DFT results

* Zr$_{3}$HfC$_{3}$N (space group R3m): PBEsol formation energy from the elements -1.25 eV atom⁻¹
* WMoS2Se2 (space group P-6m2), +3% biaxial strain in the (0001) plane: LDA energy difference ΔE with respect to the unstrained lattice 25.47 meV/atom, average in-plane stress (σ$_{xx}$ + σ$_{yy}$)/2 (tensile > 0) 7.364 GPa
* Ba4PbSn5O15 (space group P4/mmm), -2% biaxial strain in the (001) plane: PBE electron effective mass 0.18 m_0
* ordered PbS$_{0.2}$Se$_{0.4}$Te$_{0.4}$ (space group R3m): PBE (remark: doubtful) directional harmonic mean hole mass ⟨1/m$_{h}$*⟩⁻¹ 0.117 m_0
* Cu$_{3}$Pt$_{9}$VTa$_{3}$ (space group P$\bar{6}$m2): PBE largest single-site spin moment (m$_{max}$) 2.180 μ_B
* YLuF6 (space group P2/m): PBE calculated min. direct gap 7.057 eV
* MoZrO$_{5}$ (space group Pm): PBEsol cell volume per atom 13.5 Å^3/atom
* ordered Ga$_{0.5}$Al$_{0.5}$P (space group P$\bar{4}$m2): PBEsol bulk modulus K 86 GPa
* Mn$_{5}$CdTe$_{6}$ (space group C2/m): PBE lattice parameter a 13.84 Å, lattice parameter b 4.172 Å, c-axis length 10.00 Å, crystal density 6.671 g/cm3, mean nearest-neighbour (NN) spacing 2.826 Å, lattice angle β of the conventional cell 96.22 deg
* defect chalcopyrite mercury gallium selenide (space group I$\bar{4}$), -3% (110) biaxial strain: r²SCAN electron effective mass 0.14 m_0
* CoMnGe (space group P6$_{3}$/mmc), -2% (0001) biaxial strain: PBEsol mean density of states in a window of roughly ±0.2 eV centred on E$_{F}$ 0.825 states/eV per atom, spin polarization around the Fermi energy -14.66 %, largest single-site spin moment (m$_{max}$) 2.375 μ_B, energy difference ΔE with respect to the unstrained lattice 15.18 meV/atom, average in-plane stress (σ$_{xx}$ + σ$_{yy}$)/2 (tensile > 0) -10.45 GPa; vs lab value: CoMnGe (hexagonal Ni2In-type, P63/mmc): ordered moment 2.4 μB (for Mn, NMR)
* CaPtGa (space group Pnma), -1% uniaxial strain along [100]: r²SCAN cell volume per atom 19.7 Å^3/atom; vs lab value: unstrained CaPtGa (Pnma): volume 20.14 Å³/atom (diffraction)
* TeMoO$_{6}$, freestanding sheet: PBEsol (remark: doubtful) ionization potential (IP) 7.87 eV
* infinite-layer CuCaO$_{2}$, -3% (100) biaxial strain: PBEsol mean density of states in a window of roughly ±0.2 eV centred on E$_{F}$ 0.177 states/eV per atom, ⟨v$_{F}$⟩ 6.604 10⁵ m/s, energy difference ΔE with respect to the unstrained lattice 17.96 meV/atom, average in-plane stress (σ$_{xx}$ + σ$_{yy}$)/2 (tensile > 0) -8.553 GPa
* t-zirconium dioxide: LDA ⟨ε$_{∞}$⟩ 5.578, direction-averaged n(0) 2.362, optical birefringence (extraordinary minus ordinary) -0.128; vs lab value: electronic permittivity 4.9 (tetragonal, average over directions); ZrO2 (baddeleyite, P21/c): size of the birefringence 0.07 (greatest minus least index); ZrO2 (tetragonal, P42/nmc): refractive index 2.05 (film, visible region, approximate)
* CsCl-type rhodium aluminide: r²SCAN (remark: doubtful: it includes the strain energy of another functional's geometry) formation energy from the elements -1.15 eV atom⁻¹; vs lab value: formation enthalpy -1.102 eV/atom (powder, direct synthesis calorimetry)